DFT results

tetragonal Co2IrNb (P4/mmm, #123), ε_biax = +1.6% in the (110) plane; N12; volume per atom 13.0 Å³ per atom
tetragonal Zn3Au2Pt (P4/mmm, #123); PBEsol; density of states within about 0.2 eV of the Fermi energy 0.291 states/eV per atom
tetragonal Al3Ni2Pd (P4/mmm, #123); r2SCAN+rVV10; enthalpy of formation -0.73 eV per atom
rhombohedral PbSi3Ge4 (R3m, #160); PET-MAD-S 1.6 (machine-learned potential); bulk modulus B 65 GPa
MgAl2SeSTe2 (P1); PBEsol; bulk modulus B 34 GPa
tetragonal B3N2P (I-4m2, #119); PBEsol; εs 9.8
orthorhombic lanthanum aluminium oxide (LaAlO3) (Imma, #74); r2SCANh; calculated minimum direct energy gap 5.188 eV; vs experiment: LaAlO3 (perovskite, R-3c): band gap = 5.6 eV
zinc-blende CdS (F-43m), +3% biaxial strain in the (111) plane; PET-MAD-S 1.6 (machine-learned potential); volume per atom 26.1 Å³ per atom; vs experiment: unstrained CdS (F-43m): volume = 24.81 Å³/atom (diffraction)